a (110)-oriented As2Cd surface [No. 14] was studied in r2SCAN+rVV10, where its surface formation energy equals 0.46 J m-2.

Within DFT-r2SCAN, N4Ti4U [No. 87] is found to have a V/N of 11.7 Å3/atom.

The (20-1) surface of Ag2HgGeTe2S2 [C2] was studied in DFT-r2SCAN, where its surface formation energy equals 0.29 J m-2.

Li24Nb7O32Ta [No. 160] was studied in DFT-HSE06, where its V/N equals 9.2 Å3/atom.

Within DFT-r2SCAN, a (10-11)-oriented BaO6Ta2 surface [No. 162] is found to have an ionization potential of 7.26 eV.

Within DFT-HSE06, La3InTe6 [Pnnm] is found to have a calculated energy gap of 0.87 eV.

a (001)-oriented CuO11V4 surface [No. 8] was studied in r2SCAN+U+rVV10 (remark: may be polar), where its surface formation energy equals 0.69 J m-2.

Within r2SCAN+rVV10, a (010)-oriented orthorhombic GeN2Zn surface [No. 33] (against: GaN) is found to have an ionisation potential from a semi-local functional of 6.33 eV and an electron affinity χ from a semilocal functional of 4.03 eV.

L12 GeNi3 [No. 221] was studied in derived from r2SCAN, and from the RPA on the lowest face (on RPBE's orbitals, with r2SCAN's relaxation), where its Gb/γ_s with b the interatomic spacing and γ_s from the RPA equals 10.7.

CdIn4SSb4 [No. 8] was studied in r2SCAN+rVV10, where its net magnetization equals 0.00 μ_B/atom.

Nb5Ta2 [No. 139] was studied in r2SCAN+rVV10, where its shear modulus G equals 39 GPa and its Young's modulus equals 110 GPa.

Fe4GaMn [No. 156] was studied in DFT-r2SCAN, where its site magnetic moment (max.) equals 2.65 μB, its saturation magnetization equals 2.00 T, its spin polarization ratio at the Fermi energy (absolute value) equals 4 % and its energetic preference for ferromagnetism over the lowest-lying alternative ordering equals 40 meV per magnetic atom.

ordered GeTe0.25Se0.75 [No. 31] was studied in a fit to the RPA's screening (on r2SCAN's bands), where its range-separation parameter μ equals 1.22 Å⁻¹.

a (0001)-oriented As2HgK4 surface [No. 166] was studied in r2SCAN+rVV10, where its surface formation energy equals 0.22 J m-2.

Within G₀W₀@r2SCAN, sinhalite (AlBMgO4) is found to have a calculated smallest direct gap from G0W0 with spin-orbit coupling of 10.14 eV and a smallest vertical gap minus band gap by single-shot GW including spin-orbit effects of 0.06 eV.

a (105)-oriented Co4GeMn3 surface [No. 139] was studied in RPBE, where its workfunction equals 4.06 eV.

Within DFT-r2SCAN, Li3Al2CrO6 [C2/m] is found to have a ΔE_f of -2.78 eV/atom.

Within the study of a defect in DD-RSH-CAM (with r2SCAN's lattice and size correction), interstitial Au in 4H-ZnS [P63mc] is found to have a DD-RSH-CAM donor ionization energy of 0.88 eV, a defect acceptor ionization energy E_A − E_V from DD-RSH-CAM of 3.50 eV and a deepest defect level from the nearest band edge (DD-RSH-CAM) of 0.88 eV.

As2BaZn2 [No. 164] was studied in DFT-r2SCAN, where its calculated energy gap equals 0.54 eV. In the lab, As2BaZn2 (tetragonal ThCr2Si2-type (beta), I4/mmm) shows a band gap of 0.23 eV (ceramic, four-probe dc conductivity).

a (31-1)-oriented CHfTi surface [No. 12] was studied in DFT-r2SCAN, where its surface formation energy equals 1.95 J m-2.

Within DFT-r2SCAN, CSbTi3 [No. 74] is found to have a shear modulus G of 67 GPa and a Young's modulus of 176 GPa.

Within RPBE, a (10-10)-oriented Dy3Hg5Tl surface [No. 193] (remark: on the DyHg2 side of (10−10), next to Dy and Hg) is found to have a dissociative chemisorption energy of H2 with fragments on neighbouring sites at the RPBE level of -0.19 eV.

Within r2SCAN+U, MoO6Y3 [No. 148] is found to have a calculated E_g^dir of 3.39 eV.

Within DFT-r2SCAN, BiGaO4 [No. 13] is found to have a ΔE_f of -1.36 eV/atom.